First-principles data

[r2SCAN meta-GGA] tetragonal Mo4TaSi (100) surface (P42/mmc, No. 131): surface energy = 2.66 J/m²
[the study of a molecule's splitting in DFT (r2SCAN, on a path from the gas that only a learned potential relaxed)] tetragonal Cu8Pt (301) surface (I4/mmm, No. 139) (remark: on (301)): barrier to splitting gaseous H2 in r2SCAN = 0 eV
[r2SCAN meta-GGA] tetragonal FeCr17Si36 (P4/mmm, No. 123): density = 5.17 g/cm³, energy above competing phases = 17 meV/atom, cohesive energy = 4.55 eV/atom, states at Fermi level = 0.11 per eV per atom
[HSE06 hybrid DFT] tetragonal SnAl2S4 (P43212, No. 96): computed least direct gap = 2.79 eV
[r2SCAN+rVV10] Li4ZnGe2Te3S4 (Cc): net magnetic moment = 0.00 μB per atom
[HSE06 hybrid DFT] wurtzite NiO: computed least direct gap = 2.68 eV [experimental value: NiO (R-3m): band gap 4.0 eV (powder, O K-edge x-ray emission and absorption)]
[r2SCAN meta-GGA] monoclinic WZr2C3 (C2/m, No. 12): formation energy = -0.65 eV per atom
[r2SCAN+rVV10] cubic InCsF3 (Fm-3m, No. 225): formation energy = -2.77 eV per atom
[r2SCAN meta-GGA] monoclinic ZrMnO4 (P2/c, No. 13): largest atomic moment = 2.40 μB, magnetisation = 0.00 T, lead of parallel spins over the best other order = -38 meV per magnetic atom
[r2SCAN+rVV10] monoclinic Bi2LiNaSe4 (P2/m, No. 10): net magnetic moment = 0.00 μB per atom
[r2SCAN+U+rVV10] CuO (P42/mmc), (101) surface: ionization potential = 5.48 eV [experimental value: CuO (C2/c): ionisation energy 5.34 eV (photoemission threshold)]
[r2SCAN+rVV10] cubic VLi3Se4 (P-43m, No. 215): net magnetic moment = 0.00 μB per atom
[r2SCAN+rVV10] trigonal Al9O (P3m1, No. 156): density = 2.90 g/cm³, energy above competing phases = 106 meV/atom, cohesive energy = 4.11 eV/atom, states at Fermi level = 0.30 per eV per atom
[HSE06 hybrid DFT] rhombohedral Ta2SrAs2O9 (R-3m, No. 166): computed band gap = 4.65 eV
[r2SCAN+rVV10] orthorhombic InLaSrS4 (Pnma, No. 62): bulk modulus = 63 GPa
[HSE06 with spin-orbit coupling where it matters, at 300 K] rhombohedral CaFeMoSb2P6O24 (R3, No. 146), carriers: both (remark: without spin-orbit coupling): density-of-states mass of the electrons in HSE06 = 9.95 mₑ, density-of-states mass of the holes in HSE06 = 14.11 mₑ
[r2SCAN meta-GGA] hexagonal Hf7B10N2 (P-6m2, No. 187): density = 11.81 g/cm³, energy above competing phases = 5 meV/atom, cohesive energy = 7.35 eV/atom, states at Fermi level = 0.12 per eV per atom
[r2SCAN meta-GGA] CoRh4Ge2 (P4/mmm): shear modulus = 87 GPa, Young's modulus = 230 GPa
[DFT (PBEsol)] ReFeB4 (Pmma): largest atomic moment = 0.38 μB, magnetisation = 0.00 T, size of the spin polarisation at Fermi level = 0.00 %, lead of parallel spins over the best other order = -7 meV per magnetic atom
[r2SCAN meta-GGA] cubic Nd2O3 (Ia-3, No. 206): bulk modulus = 133 GPa [experimental value: Nd2O3 (P-3m1): bulk modulus 142 GPa (XRD under pressure)]
[r2SCAN meta-GGA] VRu2 (Immm): net magnetic moment = 0.00 μB per atom
[HSE06 hybrid DFT] Ba3PoS2 (P63/mmc): computed band gap = 1.83 eV
[HSE06 hybrid DFT] tetragonal Ni2MgO3 (P4/mmm, No. 123): computed least direct gap = 4.99 eV, density = 5.76 g/cm³, energy above competing phases = 0 meV/atom
[r2SCAN meta-GGA] hexagonal Nb4In2N3 (P-6m2, No. 187): shear modulus = 110 GPa, Young's modulus = 278 GPa
[r2SCAN+rVV10] LiBi3O8 (Cmmm): net magnetic moment = 0.00 μB per atom
[r2SCAN meta-GGA] tetragonal Al11CuTi4 (I4/mmm, No. 139): formation energy = -0.44 eV per atom
[r2SCAN meta-GGA] tetragonal Ga3MgGeP5 (I-42d, No. 122): shear modulus = 47 GPa, Young's modulus = 119 GPa
[r2SCAN meta-GGA] orthorhombic MnTiP (Pnma, No. 62): net magnetic moment = 0.67 μB per atom
[r2SCAN meta-GGA] trigonal Ta4Hf3ScBa8O24 (P3m1, No. 156): shear modulus = 80 GPa, Young's modulus = 204 GPa
[r2SCAN+rVV10] monoclinic Cu2SiTe3 (13-3) surface (Cc, No. 9) (remark: may be polar): surface energy = 0.50 J/m²
[r2SCAN meta-GGA] orthorhombic BeTa (111) surface (Cmcm, No. 63): work function = 4.77 eV
[a search for surface states (r2SCAN)] monoclinic GaInTe3 (Cc, No. 9): computed part of the gap that surface states fill = 0.23 eV, computed reach of filled surface states into the gap = 0.00 eV, computed reach of empty surface states into the gap = 0.23 eV